formula	symmetry	system	expt.	method	remark	calculated band gap [eV]
Sr3Rh7Cu2	R-3m	at 2.5 GPa	-	HSE12s	-	0.0
nickel cobalt germanide (NiCo4Ge2)	R-3m, #166	-	-	PBEsol+DMFT	-	0.0
barium platinum nickel sulfide (Ba2PtNiS6)	Fm-3m, #225	at 3 GPa	-	DFT-LDA	-	0.0
TlSe-type In0.5Ga0.5Se	-	initial symmetry I4cm	-	HSE06 hybrid DFT	-	0.0
strontium zirconium lead oxide (Sr2ZrPbO6)	R3, #146	-	-	QSGW	-	5.3
cubic perovskite MnKCl3	-	ε_biax = -1% in the (111) plane	-	DFT (PBEsol)	-	2.2
scandium silicide (ScSi2)	Cmcm, #63	+4.5% shear deformation between [010] and [100]	-	HSEsol	-	0.0
C2H2Cl4	P2_1/c, #14	-	-	r2SCAN meta-GGA	-	5.6
UPtGa5 intermetallic	P4/mmm, #123	-	band gap = 0 eV (a metal, no gap)	HSEsol	-	0.0
tin telluride (SnTe)	Pnma, #62	+3.6% shear deformation between [010] and [001]	unstrained SnTe (Fm-3m): band gap = 0.18 eV	rMS-RPBEl	doubtful: the gap is so narrow that the bands may be crossed or inverted	0.1
potassium sodium aluminum germanide (KNaAl2Ge2)	P4mm, #99	at 6 GPa	-	HSE06 hybrid DFT	-	0.0
CuAu-ordered InCuS2	-	(001) plane strained biaxially by +1.6%, remaining dimensions unchanged	unstrained InCuS2 (chalcopyrite, I-42d): band gap = 1.53 eV	PBEsol+D3	-	0.0
CdCu2GeTe4	I-4, #82	ε_biax = -4.5% in the (001) plane	-	HSE06 hybrid DFT	-	0.4
Y2PdAg intermetallic	Fm-3m, #225	-	-	r2SCAN-L	-	0.0
Hf4BP3	Pm-3m, #221	-	-	HSE12s	-	0.0
CTe2	Cmce, #64	-	-	rVV10	-	0.3
Cd5Be3Se6Te2	R3m	-	-	HSE06 hybrid DFT	-	0.8
Zn3Hg3Se4Te2	P3m1, #156	-	-	M06	-	1.2
cubic SrTiO3	Pm-3m	+2.4% biaxial strain in the (111) plane	unstrained SrTiO3 (perovskite, Pm-3m): band gap = 3.25 eV (ellipsometry)	LDA (VWN)	-	1.6
titanium oxide (TiO2)	Fd-3m, #227	-	TiO2 (anatase, I41/amd): band gap = 3.2 eV	r2SCAN meta-GGA	-	3.8
Cd2MgSeTe2	Immm, #71	-	-	DFT (PBEsol)	-	0.0
calcium tin sulfide (CaSnS2)	P4/mmm, #123	-	-	HSE06 hybrid DFT	-	0.0
Ga2SSeTe	Pm	-	-	rev-vdW-DF2	-	0.3
Ta3Cu5 intermetallic	P4/mmm, #123	(001) plane strained biaxially by +2.4%, remaining dimensions unchanged	-	optB88-vdW	-	0.0